First-principles data

Formula; Space group; Method; Result; measured
CsLaS₂; P6₃/mmc; HSE06; theoretical smallest valence-to-conduction band separation at the same k-point 3.61 eV; -
AgInF4; C2/c; HSE06; theoretical smallest valence-to-conduction band separation at the same k-point 3.03 eV; -
TiCrP; P6̄2m; PBE; volume 13 Å³/atom; volume 12.96 Å³/atom (diffraction)
Cs₂HgNiBr₆; Fm3̄m; r2SCAN+rVV10; ΔHf -1.2 eV/atom; -
Mn₂Ir; P4/mmm; r²SCAN; theoretical energy band gap 0.0 eV; -
LiYF₄; P3; r2SCAN0; theoretical energy band gap 11.8 eV; LiYF4 (I41/a): band gap 10.5 eV
K₂CoPdF₆; P2₁/c; r2SCAN+U; volume 14 Å³/atom; -
RbTaTe₃; P6₃/mmc; r2SCAN+rVV10; volume 34 Å³/atom; -